ZrWSn2S8 (C2/m) was studied in PET-MAD-S 1.6 (machine-learned potential), where its mean atomic volume equals 23.5 Å3/atom. Within r2SCAN meta-GGA, SrPt2SiAl (I-4m2) is found to have a mean atomic volume of 19.3 Å3/atom. monoclinic gallium antimonate (P2_1/c) was studied in r2SCAN+D3(BJ), where its mean atomic volume equals 10.7 Å3/atom. tetragonal Sc3Zr (P4/mmm) was studied in DFT (PBEsol), where its mean atomic volume equals 23.1 Å3/atom. Within DFT (PBEsol), La4SbAs3 (Pm-3m) is found to have a mean atomic volume of 29.8 Å3/atom. Within r2SCAN+D3(BJ)-ATM+SOC, hexagonal CaRh3InGe (P-6m2) is found to have a mean atomic volume of 18.3 Å3/atom. Within PET-MAD-S 1.6+D3(BJ) (machine-learned potential), magnesium aluminate spinel is found to have a mean atomic volume of 9.3 Å3/atom. Experiment gives it a volume of 9.45 Å³/atom (diffraction). IrCuAl2 (Cmme) was studied in BEEF-vdW, where its mean atomic volume equals 13.7 Å3/atom. trigonal Hg3Be5S5Se3 (P3m1) was studied in DFT (PBEsol), where its mean atomic volume equals 18.9 Å3/atom. tetragonal Li2ZnGeSe4 (I-42m) was studied in PBEsol+U, where its mean atomic volume equals 22.7 Å3/atom. Measurements on Li2ZnGeSe4 (Pc) find a volume of 23.15 Å³/atom (296 K, diffraction). Within revTPSS, L12 TiPd3 ((001) biaxial strain, ε = +1%) is found to have a mean atomic volume of 14.6 Å3/atom. As measured, unstrained TiPd3 (Pm-3m) has a volume of 13.94 Å³/atom (diffraction). orthorhombic Ti2PdSi2 (Immm) was studied in PET-OMat-S (machine-learned potential), where its mean atomic volume equals 15.1 Å3/atom.